DFT results

TlBiS2 in R3m was studied in PBEsol, where its lowest optical phonon at the zone centre (negative if imaginary) equals 41.00 cm⁻¹, its mean lattice thermal conductivity at 300 K equals 1.012 W/(m K), its lattice thermal conductivity across the c axis at 300 K equals 1.173 W/(m K), its lattice thermal conductivity along the c axis at 300 K equals 0.690 W/(m K) and its mean lattice thermal conductivity at 300 K with a single isotope of each element equals 1.013 W/(m K). Measurements on TlBiS2 (R-3m) find a thermal conductivity of 0.875 W/(m K) (300 K). Ga5Al3Sb8 in R3m was studied in PBEsol, where its lowest optical phonon at the zone centre (negative if imaginary) equals 23.68 cm⁻¹, its mean lattice thermal conductivity at 300 K equals 24.41 W/(m K), its lattice thermal conductivity across the c axis at 300 K equals 26.51 W/(m K), its lattice thermal conductivity along the c axis at 300 K equals 20.20 W/(m K) and its mean lattice thermal conductivity at 300 K with a single isotope of each element equals 24.88 W/(m K). RbTaSCl4 in C2, monoclinic (biaxial ε_∥ = +2%, (010) plane) was studied in PBEsol, where its lowest optical phonon at the zone centre (negative if imaginary) equals 24.36 cm⁻¹, its mean electronic relative permittivity equals 3.709 and its long-wavelength refractive index (mean over directions) equals 1.926. Within PBEsol, PdNi4Zn5 in P4/mmm is found to have a lowest optical phonon at the zone centre (negative if imaginary) of 69.40 cm⁻¹, a resistivity from phonons at 300 K (in the basal plane) of 5.131 μΩ cm, a resistivity from phonons at 300 K (along c) of 3.432 μΩ cm, an electron-phonon coupling constant λ of 0.140 and an electrons' mean free path at 300 K of 26.22 nm.